First-principles data

## rhombohedral BiI₃ (space group R3̄), 2D sheet, 2 layers
PBEsol+D3(BJ) results
IP: 6.14 eV
experimental value: BiI3 (R-3): ionisation energy 6 eV (film, ultraviolet photoelectron spectroscopy)

## Na3As-type Na₃Sb (0001) surface, 9.5 Å film
HSE06 results
IP: 3.18 eV
experimental value: Na3Sb (P63/mmc): ionisation energy 3.1 eV (film, effective photoemission threshold of photocathode)

## ordered Hf₀.₅Zr₀.₅S₂ (space group P2/m), 2D sheet, 1 layer
HSE06@PBE results
IP: 6.91 eV

## Na₂LiN₃O₆ (010) surface (space group Imm2), 15.4 Å film
revPBE results
IP: 4.79 eV

## ordered Hf₀.₅Ti₀.₅O₂ (001) surface (space group P2/c), 7.6 Å film
PBEsol results
IP: 6.11 eV

## CeRhAs (space group Pnma), (010) surface, 6.5 Å film
LDA results
IP: 3.81 eV

## CdSe, (10-10) film, about 11 Å thick, with Te for the outermost Se
WC results
IP: 5.01 eV

## antifluorite Li2S (space group Fm-3m), (111) surface, 6.6 Å film
PBEsol results
IP: 4.68 eV

## 4H-ZnS (112̄0) surface (space group P6₃mc), 5.8 Å film
PBE results
IP: 6.19 eV
experimental value: ZnS (phase not stated): ionisation energy 7.5 eV (photothreshold)

## ordered Sc₀.₅Ga₀.₅N (112̄0) surface (space group P3m1), 10.1 Å film
HSE06 results
IP: 5.00 eV

## Cs₂FI (100) surface (space group P4/mbm), 4.4 Å film
vdW-DF-C09 results
IP: 3.19 eV

## NaBeAs (112̄0) surface (space group P6₃/mmc), 3.8 Å film
HSEsol results
IP: 4.65 eV